1. Cs3O(PF6) (P4/mbm): r²SCAN+rVV10 mean atomic volume 19 Å³/atom
2. CsTh2AsP2 (P-3m1): r²SCAN+rVV10 mean atomic volume 31 Å³/atom
3. Mo2TcSi (P42/n): DFT-PBEsol mean atomic volume 14 Å³/atom
4. Ca2Au2O7 (Imma): DFT (r2SCAN) mean atomic volume 12 Å³/atom
5. CsCu2PS4 (Pmn21): DFT (r2SCAN) mean atomic volume 25 Å³/atom
6. Li4Sr2BiSbI2 (R3m): HSE06+D3 mean atomic volume 28 Å³/atom
7. Ti11H4 (R-3m), no spin: DFT (r2SCAN) mean atomic volume 13 Å³/atom
8. Ce7Ni2O16 (I4/mmm): r²SCAN+U mean atomic volume 13 Å³/atom
9. HgSe (C2/c): r²SCAN+rVV10 mean atomic volume 27 Å³/atom; vs experimental value: HgSe (F-43m): volume 28.07 Å³/atom (diffraction)
10. Y7GeVW7O32 (P1): r²SCAN+U mean atomic volume 12 Å³/atom
11. Ru4Zn2Si3 (R-3m): DFT (r2SCAN) mean atomic volume 14 Å³/atom
12. Ba8Cr7ThF48 (R-3): hybrid DFT (HSE06) mean atomic volume 15 Å³/atom